{"compound": "Cd2Hg2ZnSe5", "space_group": "Cm", "system": "biaxially strained by +1.5% in the (001) plane", "method": "HSE06 hybrid DFT", "volume per atom [A^3/atom]": 28.2}
{"compound": "Mg4IrCuIn2", "space_group": "P-6m2", "method": "HSE06 hybrid DFT", "theoretical band gap [eV]": 0.00}
{"compound": "Cs2VI3F", "space_group": "Immm", "method": "HSE06 hybrid DFT", "crystal density [g cm⁻³]": 4.522, "nearest-neighbor distance averaged over all atoms [Å]": 2.952, "a-axis lattice constant [Å]": 4.307, "length of lattice vector b [Å]": 6.169, "lattice parameter c [Å]": 19.81, "⟨d_NN⟩ (Cs site, 7-fold coordination) [Å]": 3.777}
{"compound": "ScAgCuSn", "space_group": "F-43m", "method": "HSE06 hybrid DFT", "volume per atom [A^3/atom]": 18.1}
{"compound": "CdNi2AuN", "space_group": "P4/mmm", "method": "HSE06 hybrid DFT", "theoretical band gap [eV]": 0.00}
{"compound": "MnHgSeTe", "space_group": "P3m1", "method": "TASK", "remark": "not the ground state", "magnetic moment per atom [μB/atom]": 1.25}
{"compound": "VRh3", "space_group": "Pm-3m", "system": "+1.2% uniaxial strain along [001]", "method": "SCAN", "D(E) averaged from about 0.2 eV below to about 0.2 eV above E_F [states/eV per atom]": 0.523, "mean magnitude of the group velocity on the Fermi surface [10⁵ m/s]": 5.209, "strain energy per atom [meV/atom]": -0.359, "uniaxial stress (+ tensile, − compressive) [GPa]": 3.960}
{"compound": "wurtzite GaP", "space_group": "P6_3mc", "system": "-0.8% uniaxial deformation along [11-20]", "lab value": "GaP (P63mc): band gap 2.19 eV (nanostructure, film, 10 K, photoluminescence excitation)", "method": "HSE06 hybrid DFT", "theoretical lowest direct bandgap [eV]": 2.222}
{"compound": "BaAg2GeS4", "space_group": "I222", "method": "GGA-PBEsol", "remark": "without LO-TO splitting", "highest Γ-point phonon frequency [cm^-1]": 380}
{"compound": "CaPtSiGe2", "space_group": "I4mm", "system": "+2.4% biaxial strain in the (110) plane, other dimensions held", "method": "HISS", "lowest optical phonon frequency at Γ (imaginary shown as negative) [cm^-1]": 101.3}
{"compound": "Ba2AsCl", "space_group": "R-3m", "method": "DFT-LDA", "Hill shear modulus [GPa]": 18.40, "E_VRH [GPa]": 46.51, "elastic stiffness coefficient c11 [GPa]": 65.08, "elastic stiffness coefficient c12 [GPa]": 21.41, "elastic stiffness coefficient c13 [GPa]": 24.59}
{"compound": "Sr2Sn4Te5S", "space_group": "C2/m", "method": "GGA-PBEsol", "compression modulus [GPa]": 44}
{"compound": "Ga2SbTe2Se2", "space_group": "Cm", "method": "GGA-PBEsol", "D(E) averaged from about 0.4 eV below to about 0.4 eV above E_F [states/eV per atom]": 0.429, "ω_max(Γ) of the simulation cell [cm^-1]": 251.4}
{"compound": "SrCu2SiS3Se", "space_group": "P1", "system": "biaxially strained by +1.6% in the (001) plane", "method": "r2SCAN meta-GGA", "lowest optical phonon frequency at Γ (imaginary shown as negative) [cm^-1]": 49.95, "average high-frequency dielectric constant": 5.944, "mean long-wavelength refractive index": 2.438}
{"compound": "CsBaCO3F", "space_group": "P-6m2", "method": "SCAN+rVV10", "formation energy per atom [eV atom⁻¹]": -2.66}
{"compound": "Mg4LaY", "space_group": "F-43m", "system": "biaxially strained by -4.5% in the (110) plane", "method": "PET-MAD-S 1.6 (machine-learned potential)", "volume per atom [A^3/atom]": 25.4}
{"compound": "BaScPd2Ga2", "space_group": "P-3m1", "method": "optB88-vdW", "volume per atom [A^3/atom]": 22.1}
{"compound": "Sr2CaSnTe2Se2", "space_group": "P2/m", "system": "strained +3.6% in shear between [001] and [010]", "method": "GGA-PBEsol", "strain energy per atom [meV/atom]": 3.241, "shear stress [GPa]": 0.929}
{"compound": "SrCa5P3At3", "space_group": "Cm", "system": "under 3 GPa", "method": "HSE06 hybrid DFT", "theoretical band gap [eV]": 2.30}
{"compound": "Bi2O2Te", "space_group": "I4/mmm", "method": "MACE-MPA-0 (machine-learned potential)", "formation energy per atom [eV atom⁻¹]": -1.04}
{"compound": "MgTe", "space_group": "Fm-3m", "lab value": "MgTe (F-43m): band gap 3.6 eV", "method": "r²SCANh", "theoretical lowest direct bandgap [eV]": 3.331}
{"compound": "RhIr2", "space_group": "I4/mmm", "method": "r2SCAN meta-GGA", "D(E) averaged from about 0.2 eV below to about 0.2 eV above E_F [states/eV per atom]": 0.964, "mean magnitude of the group velocity on the Fermi surface [10⁵ m/s]": 6.310, "Drude ħω_p (rms average over x, y and z) [eV]": 9.454, "basal-plane Drude plasma energy ħω_p [eV]": 9.753, "bare c-axis plasma frequency ω_p,c [eV]": 8.825, "bulk resistivity × MFP, directional mean [10⁻¹⁶ Ω m²]": 4.181}
{"compound": "Hf3TaPt8", "space_group": "Immm", "method": "MACE-MPA-0 (machine-learned potential)", "Debye temperature Θ_D from the average sound velocity [K]": 230.1}
{"compound": "SiSn", "space_group": "P3m1", "method": "GFN1-xTB (tight binding)", "remark": "without LO-TO splitting", "highest Γ-point phonon frequency [cm^-1]": 361}